Calculated properties

## BiCoMn2O6 [#29]
r2SCAN+U+rVV10 results
atomic volume: 10.9 Å³ per atom

## Nb2MnB2 [P4/mbm]
GGA-PBEsol results
atomic volume: 11.0 Å³ per atom

## ordered Mg0.5Hg0.5NiO2 [#164]
r2SCAN+U results
atomic volume: 10.9 Å³ per atom

## Cu2O [Pn-3m], no spin
r²SCAN results
atomic volume: 12.8 Å³ per atom
measured: Cu2O (Pn-3m): volume 12.96 Å³/atom (diffraction)

## Cu2CSe3 [#36]
r2SCAN+rVV10 results
atomic volume: 18.4 Å³ per atom

## CrVF8 [#2]
r2SCAN+U+rVV10 results
atomic volume: 13.2 Å³ per atom

## BaNi2HfO6 [#5]
r2SCAN+U results
atomic volume: 14.5 Å³ per atom

## L12 ScAl3 [Pm-3m]
r²SCAN results
atomic volume: 17.1 Å³ per atom

## SrBiMnFeO6 [#146]
r2SCAN+U results
atomic volume: 11.7 Å³ per atom

## SrLaCuN2 [#99]
r²SCAN results
atomic volume: 17.9 Å³ per atom

## Co2B2O3Se3 [#143]
r2SCAN+rVV10 results
atomic volume: 14.8 Å³ per atom

## Ir2OsO6 [#58]
r²SCAN results
atomic volume: 10.6 Å³ per atom

## PtO [#47]
r²SCAN results
atomic volume: 13.2 Å³ per atom
measured: PtO (P42/mmc): volume 12.34 Å³/atom (diffraction)

## Al2C [#166]
r²SCAN results
atomic volume: 13.2 Å³ per atom

## Y2Mn2Te5 [Cm]
r2SCAN+rVV10 results
atomic volume: 33.0 Å³ per atom

## PdInF5 [#20]
r²SCAN results
atomic volume: 14.1 Å³ per atom